{"formula": "monoclinic Mg4S7SeZn4", "sg": "Pm", "case": "neutral missing S atom (site 7 of 7), supercell size: 32 atoms", "xc": "MS-PBEl", "calculated max. energy gap near E_F [eV]": 1.758, "calculated energy gap between occupied and unoccupied states [eV]": 1.758}
{"formula": "MgGeSn2O6", "sg": "R3", "case": "Ga substituting for Sn (site 2 of 2), 1 in 8", "xc": "evGW@r2SCAN", "remark": "doubtful", "calculated max. energy gap near E_F [eV]": 2.142}
{"formula": "triclinic STe9Zn10", "sg": "P1", "case": "neutral missing Te atom (site 6 of 9), supercell size: 40 atoms", "xc": "GW (G₀W₀@r2SCAN)", "calculated max. energy gap near E_F [eV]": 1.629, "calculated energy gap between occupied and unoccupied states [eV]": 1.629}
{"formula": "chalcopyrite silver aluminium telluride", "xc": "r2SCAN0", "calculated max. energy gap near E_F [eV]": 3.089, "calculated energy gap between occupied and unoccupied states [eV]": 3.089, "measured": "band gap = 2.35 eV"}
{"formula": "orthorhombic AuCl3Fr4", "sg": "Cmmm", "case": "neutral missing Cl atom (site 2 of 2), supercell size: 32 atoms", "xc": "DFT (PBEsol)", "calculated max. energy gap near E_F [eV]": 2.673, "calculated energy gap between occupied and unoccupied states [eV]": 0.052}
{"formula": "CdZnSi2P4", "sg": "I-4", "xc": "HSE06 hybrid DFT", "calculated max. energy gap near E_F [eV]": 2.148, "calculated energy gap between occupied and unoccupied states [eV]": 2.148}
{"formula": "CsRb4Br5", "sg": "Immm", "case": "K substituting for Rb (site 2 of 2), 1 in 12", "xc": "HISS", "calculated max. energy gap near E_F [eV]": 5.936, "calculated energy gap between occupied and unoccupied states [eV]": 5.936}
{"formula": "monoclinic CaO2 (calcium dioxide)", "sg": "C2/c", "case": "Y substituting for Ca, 12.5% Y-doped", "xc": "HSE06 hybrid DFT", "remark": "doubtful", "calculated max. energy gap near E_F [eV]": 1.946}
{"formula": "Li3Ba2NbN4", "sg": "C2/c", "case": "neutral Ba vacancy, 60-atom cell", "xc": "HSE06 hybrid DFT", "calculated max. energy gap near E_F [eV]": 2.520, "total magnetic moment per cell [μ_B]": 2, "largest on-site spin moment [μ_B]": 0.485}
{"formula": "triclinic Cd3GeIn2O8", "sg": "P1", "case": "Sb substituting for Cd (site 1 of 3), on 1 of 6 sublattice sites", "xc": "DFT-LDA", "calculated max. energy gap near E_F [eV]": 0.662, "calculated energy gap between occupied and unoccupied states [eV]": 0.000}
{"formula": "monoclinic F6In2Zr", "sg": "C2/m", "case": "Cl substituting for F (site 1 of 2), on 1 of 18 sublattice sites", "xc": "HISS", "calculated max. energy gap near E_F [eV]": 4.039, "calculated energy gap between occupied and unoccupied states [eV]": 4.039}
{"formula": "orthorhombic CdFr2Se2", "sg": "Ibam", "case": "neutral missing Se atom, supercell size: 30 atoms", "xc": "HSE06 hybrid DFT", "calculated max. energy gap near E_F [eV]": 1.600, "calculated energy gap between occupied and unoccupied states [eV]": 1.600}
{"formula": "Na2LaTlI6", "sg": "R3", "case": "neutral I vacancy (site 2 of 2), 30-atom cell", "xc": "r2SCAN meta-GGA", "calculated max. energy gap near E_F [eV]": 2.321, "calculated energy gap between occupied and unoccupied states [eV]": 0.712}
{"formula": "trigonal C2SiZr", "sg": "P3m1", "case": "In substituting for Zr, on 1 of 9 sublattice sites", "xc": "HSE06 hybrid DFT", "calculated max. energy gap near E_F [eV]": 1.243, "calculated energy gap between occupied and unoccupied states [eV]": 0.000}
{"formula": "orthorhombic Zn3V2O8 (trizinc divanadate)", "sg": "Cmce", "case": "Au substituting for Zn (site 2 of 2), on 1 of 6 sublattice sites", "xc": "HSE06 hybrid DFT", "calculated max. energy gap near E_F [eV]": 1.812, "calculated energy gap between occupied and unoccupied states [eV]": 1.812, "total magnetic moment per cell [μ_B]": 1, "largest on-site spin moment [μ_B]": 0.554, "measured": "undoped Zn3V2O8 (Cmce): band gap = 2.96 eV (powder, UV-vis absorption edge with integrating sphere)"}
{"formula": "KNaC2", "sg": "Pnma", "xc": "revPBE0", "calculated max. energy gap near E_F [eV]": 6.295, "calculated energy gap between occupied and unoccupied states [eV]": 6.295}
{"formula": "HfS3Se3Sn2", "case": "nanosheet", "xc": "r2SCAN+rVV10", "calculated max. energy gap near E_F [eV]": 0.815, "calculated energy gap between occupied and unoccupied states [eV]": 0.815}
{"formula": "tetragonal GeSi4Sn", "sg": "I-4m2", "case": "neutral Ge antisite on the Sn site, supercell size: 30 atoms", "xc": "DD-r2SCANH", "calculated max. energy gap near E_F [eV]": 0.882, "calculated energy gap between occupied and unoccupied states [eV]": 0.882}
{"formula": "trigonal As2BaO8Ti", "sg": "P-3", "case": "Cl substituting for O (4-fold site), on 1 of 24 sublattice sites", "xc": "r2SCAN+rVV10", "calculated max. energy gap near E_F [eV]": 1.816, "calculated energy gap between occupied and unoccupied states [eV]": 0.697}
{"formula": "orthorhombic BaO3Sr2", "sg": "Immm", "xc": "WC", "calculated max. energy gap near E_F [eV]": 2.406, "calculated energy gap between occupied and unoccupied states [eV]": 2.406}
{"formula": "AsP5", "case": "Te substituting for P (site 2 of 5) in a sheet, on 1 of 25 sublattice sites", "xc": "DFT-LDA", "calculated max. energy gap near E_F [eV]": 0.435, "calculated energy gap between occupied and unoccupied states [eV]": 0.000}
{"formula": "Ca5P3H", "sg": "P63/mcm", "case": "neutral H vacancy, 36-atom cell", "xc": "DFT (PBEsol)", "calculated max. energy gap near E_F [eV]": 0.360, "calculated energy gap between occupied and unoccupied states [eV]": 0.360}
{"formula": "trigonal Ge3Mg4O16Sn3", "sg": "P3m1", "case": "neutral missing Mg atom (site 2 of 4), supercell size: 26 atoms", "xc": "DD-r2SCANH", "calculated max. energy gap near E_F [eV]": 2.825, "total magnetic moment per cell [μ_B]": 2, "largest on-site spin moment [μ_B]": 0.457}
{"formula": "trigonal CdHgTe2", "sg": "P3121", "xc": "r2SCAN meta-GGA", "calculated max. energy gap near E_F [eV]": 1.198, "calculated energy gap between occupied and unoccupied states [eV]": 1.198}
{"formula": "monoclinic CdHg3Te6Zn2", "sg": "Pm", "xc": "HSE06 hybrid DFT", "calculated max. energy gap near E_F [eV]": 0.725, "calculated energy gap between occupied and unoccupied states [eV]": 0.725}
{"formula": "LaSc2BiO6", "sg": "Pmm2", "xc": "HSE06 hybrid DFT", "calculated max. energy gap near E_F [eV]": 4.382, "calculated energy gap between occupied and unoccupied states [eV]": 4.382}
{"formula": "monoclinic BiO6Pb2Sc", "sg": "P21/c", "case": "Ge substituting for Bi, on 1 of 4 sublattice sites", "xc": "r2SCAN meta-GGA", "calculated max. energy gap near E_F [eV]": 1.465, "calculated energy gap between occupied and unoccupied states [eV]": 0.000}
{"formula": "trigonal BrRhTe", "sg": "P3m1", "case": "Mn substituting for Rh, on 1 of 9 sublattice sites", "xc": "PBE0", "remark": "doubtful", "calculated max. energy gap near E_F [eV]": 0.530}
{"formula": "tetragonal Br4Cl2MnTl2", "sg": "I4/mmm", "xc": "TASK", "remark": "doubtful", "calculated max. energy gap near E_F [eV]": 1.447}
{"formula": "RbLiZnO2", "sg": "C2/m", "case": "S substituting for O (3-fold site), 4.17% S", "xc": "DFT (PBEsol)", "calculated max. energy gap near E_F [eV]": 2.212, "calculated energy gap between occupied and unoccupied states [eV]": 2.212}
{"formula": "rhombohedral O9Te4", "sg": "R-3", "xc": "HSE06 hybrid DFT", "calculated max. energy gap near E_F [eV]": 3.548, "calculated energy gap between occupied and unoccupied states [eV]": 3.548}
{"formula": "hexagonal Mo2S3Se", "sg": "P-6m2", "case": "neutral missing S atom (site 3 of 3), supercell size: 36 atoms", "xc": "RS-DDH", "calculated max. energy gap near E_F [eV]": 0.516, "calculated energy gap between occupied and unoccupied states [eV]": 0.516, "measured": "Mo2S3Se (alloy, P63/mmc): optical gap = 1.79 eV (1 layer, photoluminescence)"}